Computed values

With PBE, we obtain for rocksalt gallium mononitride a computed band gap of 0.41 eV. In experiments on GaN (wurtzite, P63mc), the band gap is 3.4 eV (optical). Calculations on hexagonal caesium magnesium chloride (P6_3/mmc) ((0001) biaxial strain, ε = -3%) with HSE06 yield a computed band gap of 6.65 eV. In experiments on unstrained CsMgCl3 (P63/mmc), the band gap is 8.5 eV. Calculations on Ca3SbN (Pm-3m) (+2% uniaxial strain along [110]) with GW (G0W0 from PBE) yield a computed band gap of 0.80 eV. With HSE06@PBE, we obtain for Hf3SnO8 (Pmm2) a computed band gap of 4.46 eV. With RPBE, we obtain for a freestanding sheet of nickel monoxide (cell parameters taken from SnO) (remark: doubtful) a computed band gap of 0.00 eV. Calculations on BaSrZr2O6 (Amm2) (-1.5% biaxial strain in the (010) plane) with PBE yield a computed band gap of 3.18 eV. With PBE0@PBE, we obtain for alpha-tin(II) selenide ((100) biaxial strain, ε = -2.4%) (remark: doubtful: the step to a band edge, which was taken from another method's bands, may not hold here) a computed band gap of 1.11 eV. In the lab, unstrained SnSe (orthorhombic GeS type, Pnma) shows a band gap of 0.9 eV. With revPBE+D3(BJ), we obtain for rhombohedral Zn3Mg4O7 (R3m) a computed band gap of 2.51 eV. With PBEsol, we obtain for trigonal CdMgTe2 (P3m1) a computed band gap of 1.40 eV. With GW (G0W0 from PBE), we obtain for orthorhombic GeSiO4 (Cmmm) (cell parameters taken from HfSiO4) a computed band gap of 2.32 eV. Calculations on PbGeSi14 (P-42m) with HSE06 yield a computed band gap of 0.55 eV. With PBEsol, we obtain for rhombohedral TiMg2GeO6 (R3) ((0001) biaxial strain, ε = +1.5%) a computed band gap of 3.12 eV.